PBE+U predicts that Ca$_{2}$FeTl$_{2}$O$_{6}$ (space group Cmce) has a mean atomic volume of 14.5 A^3/atom.

In the lab, BP (F-43m) shows a volume of 11.77 Å³/atom (diffraction). DFT-PBEsol predicts that zincblende boron phosphide (space group F$\bar{4}$3m) has a mean atomic volume of 11.6 A^3/atom.

r²SCAN+D3(BJ) predicts that MgCdPI (space group P3m1) (-0.5% biaxial strain in the (0001) plane) has a mean atomic volume of 30.5 A^3/atom.

Measurements on unstrained SiO2 (C2/c) find a volume of 12.67 Å³/atom (298 K, diffraction). DFT-r2SCAN gives moganite (silicon dioxide) (+1% uniaxial strain along [001]) a mean atomic volume of 12.8 A^3/atom.

DFT-r2SCAN gives LiNbSe$_{3}$ (space group R$\bar{3}$c) (at 4 GPa) a mean atomic volume of 21.4 A^3/atom.

PET-OMat-S (machine-learned potential) gives CdHgSeTe (space group P3m1) a mean atomic volume of 33.4 A^3/atom.

As measured, SrZrO3 (Pnma) has a volume of 13.79 Å³/atom (diffraction). PBEsol+U gives tetragonal SrZrO3 (space group I4/mcm) a mean atomic volume of 13.7 A^3/atom.

SevenNet-l3i5 (machine-learned potential) gives HfWN$_{2}$ (space group P$\bar{6}$) (+0.8% biaxial strain in the (0001) plane) a mean atomic volume of 11.9 A^3/atom.

DFT-PBEsol gives Zn4SSe3 (space group R3m) a mean atomic volume of 21.6 A^3/atom.

PBE+D3(BJ) gives ordered Ga$_{0.5}$Al$_{0.5}$As (space group P3m1) a mean atomic volume of 23.0 A^3/atom.

PET-OMat-S (machine-learned potential) predicts that GeSi$_{2}$O$_{6}$ (space group C2) (+1.5% uniaxial strain along [010]) has a mean atomic volume of 13.8 A^3/atom.

Experiment gives Sb (P63/mmc) a volume of 25.11 Å³/atom (diffraction). DFT-PBEsol gives Sb (space group P63/mmc) a mean atomic volume of 26.1 A^3/atom.

DFT-PBE predicts that HfMoP$_{2}$ (space group Imm2) (-2.4% uniaxial strain along [001]) has a mean atomic volume of 16.0 A^3/atom.

r²SCAN+rVV10 predicts that TiMo$_{2}$Co$_{2}$Si$_{3}$ (space group Cmcm) (at 2 GPa) has a mean atomic volume of 12.8 A^3/atom.

Experimentally, Cs (Im-3m) has a volume of 111.66 Å³/atom (78 K, diffraction). MACE-MPA-0 (machine-learned potential) gives hcp cesium (remark: doubtful: it relaxed to a cell whose proportions differ from the given one's by over 8%) a mean atomic volume of 140.4 A^3/atom.

PBEsol+U gives GeTiO4 (space group Cmmm) a mean atomic volume of 10.2 A^3/atom.

DFT-PBEsol predicts that WHfO4 (space group Cmmm) (at 8 GPa) has a mean atomic volume of 11.5 A^3/atom.

MACE-MPA-0 (machine-learned potential) predicts that ordered Ba$_{0.5}$Sr$_{0.5}$ZrO$_{3}$ (space group Imm2) has a mean atomic volume of 14.9 A^3/atom.

DFT (LDA) predicts that KLaTi$_{2}$O$_{6}$ (space group Amm2) (at 8 GPa) has a mean atomic volume of 11.1 A^3/atom.

DFT-PBE gives ordered In$_{0.5}$Ga$_{0.25}$Al$_{0.25}$N (space group Ama2) a mean atomic volume of 13.5 A^3/atom.

revPBE predicts that NbNiSi (space group F-43m) has a mean atomic volume of 15.4 A^3/atom.

PBE+D3(BJ) predicts that NiSbTe$_{4}$ (space group P2/m) has a mean atomic volume of 25.9 A^3/atom.

SevenNet-0 (machine-learned potential) gives LaYSc$_{2}$O$_{6}$ (space group P4/mmm) a mean atomic volume of 13.3 A^3/atom.

DFT-PBEsol predicts that ZrNiGe$_{2}$ (space group Pmn2$_{1}$) (+2% biaxial strain in the (010) plane) has a mean atomic volume of 16.1 A^3/atom.